First-principles data

Formula, Symmetry, System, experimental value, Method, Average volume per atom [Å³/atom]
rhombohedral C3H12InN, R3m, at 3 GPa, -, PET-MAD-S 1.6+D3(BJ) (machine-learned potential), 9
hexagonal HgSe, P6_3/mmc, -, HgSe (F-43m): volume 27.98 Å³/atom (diffraction), PET-MAD-S 1.6 (machine-learned potential), 30
tetragonal LaRuPtSi2, P4/nmm, -, -, r2SCAN+rVV10, 18
tetragonal In3GaAs3P, P4/mmm, -, -, DFT-PBEsol, 21
tetragonal WPt5, P4/mmm, at 8 GPa, -, DFT-r2SCAN, 15
orthorhombic Cd3Be2Te5, Imm2, -, -, DFT-r2SCAN, 30
CsSnSbBr6, P312, -, -, DFT-HSE06, 44
tetragonal Na3GaI4, I4/mmm, +3% uniaxial strain along [110], -, DFT-PBEsol, 33
rhombohedral PbNiC2O6, R-3m, at 5 GPa, -, MACE-MPA-0 (machine-learned potential), 11
cubic Cd3SnTe4, Pm-3m, -, -, CHGNet 0.3.0 (machine-learned potential), 30
tetragonal KCd4Bi3, P4/mmm, -, -, DFT-PBEsol, 31
triclinic C24H15F6O8AsS8, P-1, -, -, rVV10, 11
HfSSe, Pm, -, -, r2SCAN+rVV10, 24
rhombohedral Ga2B2P3Sb, R3m, +1.5% biaxial strain in the (0001) plane, -, DFT-PBEsol, 18
trigonal TiMoReS6, P3m1, at 1 GPa, -, r2SCAN+rVV10, 18
monoclinic CAsF5N2OTe2, P2_1/c, -, -, r2SCAN+D3(BJ), 16